Computed values

| Compound | Symmetry | Case | Method | Remark | Calculated energy band gap [eV] | experiment |
|---|---|---|---|---|---|---|
| GaGeN2Ti4(11-20) slab | P-6m2, No. 187 | 4.5 Å thick layer | GGA-PBEsol | - | 0.00 | - |
| CuO3Pb2 | Immm, No. 71 | - | HSE | doubtful: the cells may be in different spin or electronic states, so their differences needn't come from the stated change | 0.00 | - |
| ScBiS3 | P21/m | (100) surface, 18.3 Å film | optB86b-vdW | - | 0.59 | - |
| Ge4Si | C2/m, No. 12 | - | LDA | - | 0.31 | Ge0.8Si0.2 (alloy, Fd-3m): band gap 0.86 eV (single crystal) |
| As4GeSnZn2 | I-4, No. 82 | - | HSEsol | - | 0.95 | - |
| CdBr2 | P63mc | sheet, 4 layers | HSE12s | - | 4.32 | bulk CdBr2 (R-3m): optical gap 4.96 eV (lowest exciton absorption band) |
| BaHfNbO6Pb | F-43m, No. 216 | - | HSE03 | - | 0.00 | - |
| HfPtSe6Zr | Cm, No. 8 | two-dimensional crystal, number of layers: 1 | rVV10 | - | 0.71 | - |
| O4Sn3 | P21/c, No. 14 | two-dimensional crystal, number of layers: 1 | HSE06+D3 | - | 3.73 | O4Sn3 (P21/c): band gap 2.46 eV (powder, nanostructure, UV-vis diffuse reflectance) |
| AgAu(001) slab | Imma, No. 74 | 16.2 Å thick layer | r²SCAN | - | 0.00 | - |
| YNiIn2 | Cmcm | - | HSE | - | 0.00 | - |
| HfRh3Zr2(001) slab | Immm, No. 71 | 14.9 Å thick layer | SCAN+rVV10 | - | 0.00 | - |
| Al5Fe6Mn | - | (010)-cut slab, ~12 Å thick ({110} of the parent cubic lattice), outermost Al replaced by Sn | GGA-PBEsol | - | 0.00 | - |
| Ba8ZnGa2 | C2/m | (110) surface, 5.5 Å film | r²SCAN | - | 0.00 | - |
| BaGeO6Os(11-20) slab | P312, No. 149 | 7.7 Å thick layer | vdW-DF3-opt1 | - | 0.74 | - |
| Au3Pt(110) slab | P4/mmm, No. 123 | 8.1 Å thick layer | GGA-PBEsol | - | 0.00 | - |
| Au5Ta(110) slab | P4/mmm, No. 123 | 4.1 Å thick layer | GGA-PBEsol | - | 0.00 | - |
| Ba2O5S | C2, No. 5 | - | DD-PBE0 | - | 4.37 | - |
| BaO6RuSrTi | F-43m, No. 216 | - | HSE03 | - | 0.00 | - |
| AsHfMo(10-10) slab | P-62m, No. 189 | 6.1 Å thick layer | r2SCAN+SOC | - | 0.00 | - |
| EuFSbZn(101) slab | P4/nmm, No. 129 | 7.7 Å thick layer | HSE12 | - | 1.37 | - |
| Ge2Pd3SiTi3(10-10) slab | P-62m, No. 189 | 22.6 Å thick layer | HSEsol | - | 0.00 | - |
| AuAl2 | - | (311) film, about 13 Å thick, with Ga for the outermost Al | HISS+SOC | - | 0.00 | - |
| AlCaNi | Pbcm, No. 57 | - | HSE | - | 0.00 | - |